First-principles data

Calculations on LaLuAl2O6 [#121] (under 12 GPa) with PBE yield a volume change of -5.419 %. Calculations on ZnSe (+1% isotropic strain within the (001) plane) with PBE yield a strain energy of 0.878 meV atom⁻¹. With PET-OMAD-S (machine-learned potential), we obtain for YScAlN3 [#156] (-1.2% [1-100] uniaxial strain) (remark: without LO-TO splitting) a maximum zone-center phonon frequency (no LO-TO splitting) of 678 cm-1. With r2SCAN, we obtain for Hf3ZrO8 [P-4m2] a computed band gap of 5.0 eV. With PET-MAD-S 1.6 (machine-learned potential), we obtain for stannite Cu2ZnGeS4 (in the unit cell of Cu2ZnSnS4) a bulk elastic modulus of 57 GPa. With PBEsol, we obtain for BaNi2AsSb [I4mm] a density of states within about 0.2 eV of the Fermi energy of 0.700 states/eV per atom. With PBEsol, we obtain for CdHg4Te5 [#160] a ΔE_f of -0.2 eV/atom. Calculations on Sb2Te3 [#166] (+1% isotropic strain within the (0001) plane) with PET-MAD-S 1.6+D3(BJ) (machine-learned potential) yield a volume of 33 A^3/atom. Measurements on unstrained Sb2Te3 (R-3m) find a volume of 31.24 Å³/atom (diffraction).